Calculations on SnInAg₆ (P4/mmm, tetragonal) (-3% equibiaxial strain in (001)) with DFT-LDA yield a computed band gap of 0.00 eV.
Calculations on ordered Ga₂S₁.₅Te₁.₅ (Immm, orthorhombic) with DFT-LDA yield a density of states within about 0.2 eV of the Fermi level of 0.395 states/eV per atom.
With GGA-PBEsol, we obtain for LaTaO4 (P-4m2) (at 4.5 GPa) a mean electron effective mass of 0.79 m_e.
Calculations on Au₃Li (Pm-3m, cubic) with DFT-LDA yield a computed band gap of 0.00 eV.
With DFT-LDA, we obtain for HfZrTiSe6 (R3) a computed band gap of 0.00 eV.
Calculations on Mo4GaSe8 (F-43m) with GGA-PBE (remark: doubtful: the smearing may have much effect on the result) yield a spin polarisation near the Fermi level of -29.75 % and a largest spin moment on one atom of 0.236 μB.
Calculations on Ni₃TeO₆ (trinickel tellurate) (R3, rhombohedral) (+2% biaxial (0001) strain at constant perpendicular cell length) with GGA-PBEsol yield a mean distance to the nearest neighbour of 2.017 Å, a shortest distance from Ni to its first shell of neighbours of 2.029 Å and a longest distance from Ni to its first shell of neighbours of 2.155 Å.
Calculations on InTeI (P2₁/c, monoclinic) (at the lattice parameters of AuTeI) with PBE+D3(BJ) yield a hole mass (harmonic mean over directions) of 0.447 m_e.
Calculations on alpha-Ga2O3 (R-3c) (+2.4% uniaxial strain along [11-20], other dimensions held) with HSE06@PBE yield a computed band gap of 4.08 eV. Experimentally, unstrained Ga2O3 (α, corundum, R-3c) has a band gap of 5.1 eV.
Calculations on hcp Co (P63/mmc) with EAM (force field) yield a volume of 11.1 Å³/atom. In experiments on it, the volume is 11.08 Å³/atom (diffraction).
Calculations on ordered Mg₀.₈Zn₀.₂O (I4/m, tetragonal) with PBE+D3(BJ) yield a mean electron effective mass of 0.31 m_e.
Calculations on MnBiO₂S (P4mm, tetragonal) (at the lattice parameters of BiCoO₂S) with HSEsol yield a net magnetic moment of 0.80 μB/atom.
Calculations on GeSi₂N₄ (Pm, monoclinic) (ε_[001] = +0.8%, uniaxial) with SevenNet-0+D3(BJ) (machine-learned potential) yield a volume of 11.1 Å³/atom.
With GGA-PBEsol, we obtain for SnAuInLi (F-43m, cubic) (remark: doubtful) a mean Fermi velocity of 8.751 10⁵ m/s.
With GGA-PBE, we obtain for Si2GeO6 (C222) (-2.4% biaxial strain in the (001) plane) a volume of 14.6 Å³/atom.
With CHGNet 0.3.0 (machine-learned potential), we obtain for PtRu₃ (Pm-3m, cubic) a volume of 14.4 Å³/atom.
With GGA-PBEsol, we obtain for B2 AuTi (Pm-3m, cubic) a volume of 16.8 Å³/atom. Experimentally, AuTi (Pm-3m) has a volume of 17.23 Å³/atom (diffraction).
With GGA-PBEsol, we obtain for AlYSc₂P₄ (Pmmm, orthorhombic) (at 5 GPa) a computed band gap of 0.00 eV.
Calculations on InPdAg₂Au (R3m, rhombohedral) (-2.4% equibiaxial strain in (0001)) with r²SCAN yield a density of states within about 0.2 eV of the Fermi level of 0.286 states/eV per atom, an energy relative to the unstrained cell of 6.836 meV/atom and a mean in-plane stress, positive in tension of -2.994 GPa.
With PBE+D3(BJ), we obtain for MoAsI (Pnma, orthorhombic) a volume of 22.2 Å³/atom.
Calculations on Al₂Mg₃N₄ (C2/c, monoclinic) (ε_[001] = -1.5%, uniaxial) with TPSS yield a computed band gap of 2.74 eV.
With GGA-PBEsol, we obtain for NiTlCs₂F₆ (Fm-3m, cubic) a density of states within about 0.2 eV of the Fermi level of 0.218 states/eV per atom, a spin polarisation near the Fermi level of 99.95 % and a largest spin moment on one atom of 0.966 μB.
Calculations on CsCl-type MnPd (+1.5% equibiaxial strain in (110)) with GGA-PBE yield a computed band gap of 0.00 eV. In the lab, unstrained MnPd (P4/mmm) shows a band gap of 0 eV (metallic, no gap).
With GGA-PBEsol, we obtain for CuCo₃ (P4/mmm, tetragonal) a Drude plasma energy (along c) of 5.867 eV, a resistivity times mean free path, ρλ (mean over directions) of 6.228 10⁻¹⁶ Ω m², a resistivity times mean free path, ρλ (in the basal plane) of 5.618 10⁻¹⁶ Ω m² and a resistivity times mean free path, ρλ (along c) of 7.957 10⁻¹⁶ Ω m².
With PET-OMat-S (machine-learned potential), we obtain for AuInSb₂ (P3m1, trigonal) a lowest optical phonon at the zone centre (negative if imaginary) of 40.42 cm⁻¹.
Calculations on TiSi2C3 (P3m1) (-3% biaxial strain in the (0001) plane) with GGA-PBE yield a hole mass (harmonic mean over directions) of 0.832 m_e.
With GGA-PBE, we obtain for ZrCoO₃ (R3c, rhombohedral) (at the lattice parameters of MnZrO₃) (remark: doubtful) a mean distance to the nearest neighbour of 2.082 Å and a mean distance from the Co site to its 6 nearest neighbours of 2.198 Å.
Calculations on wurtzite AlN (P63mc) with DFT-LDA yield a computed smallest direct gap of 4.583 eV. When it is measured, the band gap is 6.2 eV (2H, 300 K).
Calculations on SnPbO₂ (R3m, rhombohedral) with HSE06@PBE yield a computed smallest direct gap of 1.924 eV.
With PBE+rVV10L, we obtain for MoN (P63/mmc) a density of states at the Fermi level of 0.374 states/eV per atom.
Calculations on Ni₃Rb₂S₄ (Fmmm, orthorhombic) with r²SCAN+rVV10 yield a computed band gap of 1.00 eV.
Calculations on 15R-zinc(II) sulfide (R3m, rhombohedral) (-1% equibiaxial strain in (0001)) with DFT-LDA yield a hole mass (harmonic mean over directions) of 0.372 m_e. In experiments on unstrained ZnS (phase not stated), the hole mass is 0.57 m_e (average weighted mass).